First-principles data

- CsErSe3Zn (space group Cmcm): PBE+D3 lattice constant a 4.085 Å, lattice constant b 15.834 Å, lattice constant c 10.769 Å [lab value: a = 4.117, b = 15.816, c = 10.857 Å (153 K, diffraction, on the paper's own axes)]
- BaTiSi3O9 (space group P-6c2): PBE bulk modulus 108 GPa [lab value: bulk modulus = 117.9 GPa (benitoite, low-pressure hexagonal, single crystal, single-crystal X-ray diffraction compression)]
- orthorhombic SbZn (space group Pbca): revPBE elastic constant C33 78.2 GPa, elastic constant C44 18.6 GPa, elastic constant C66 28.2 GPa
- CdI2-type GeI2 (space group P-3m1): vdW-DF3-opt2 volume 35 Å³/atom [lab value: GeI2 (P-6m2): volume = 32.94 Å³/atom (diffraction)]
- zincblende AlP (space group F-43m): revPBE isotropic shear modulus 46.8 GPa, isotropic Young's modulus 117 GPa, isotropic Poisson's ratio 0.255, elastic constant C11 123 GPa, elastic constant C12 58.2 GPa, elastic constant C13 58.2 GPa
- Ba2BiInSe5 (space group Cmc2_1), on the r2SCAN+rVV10 structure: PBE0 calculated least direct gap 2.73 eV
- InI (space group Cmcm): HSE06+D3 lattice constant a 4.734 Å, lattice constant b 12.451 Å, lattice constant c 4.683 Å [lab value: a = 4.763, b = 12.781, c = 4.909 Å (diffraction, on the paper's own axes)]
- rutile NiF2 (space group P42/mnm): r2SCAN+D4 (remark: in its own antiferromagnetic order) magnetic moment 0.0 μB/atom
- Dy4GaSbS9 (space group Aea2): PBEsol lattice constant a 13.343 Å, lattice constant b 13.609 Å, lattice constant c 13.902 Å [lab value: a = 13.476, b = 13.81, c = 14.011 Å (293 K, diffraction, on the paper's own axes)]
- Ba3O15Sr2Ti5 (space group C2/m), on the r2SCAN structure: HSE06 with spin-orbit coupling calculated least direct gap 3.38 eV [lab value: Ba0.6Sr0.4TiO3 (alloy, Pm-3m): smallest direct gap = 3.55 eV (film, optical transmission)]
- CsLiO4S (space group Pnma): RPBE lattice constant a 9.311 Å, lattice constant b 5.635 Å, lattice constant c 9.876 Å [lab value: a = 8.82, b = 5.456, c = 9.456 Å (diffraction, on the paper's own axes)]
- B2Mg3O6 (space group Pnnm): LDA volume 9 Å³/atom [lab value: volume = 9.29 Å³/atom (diffraction)]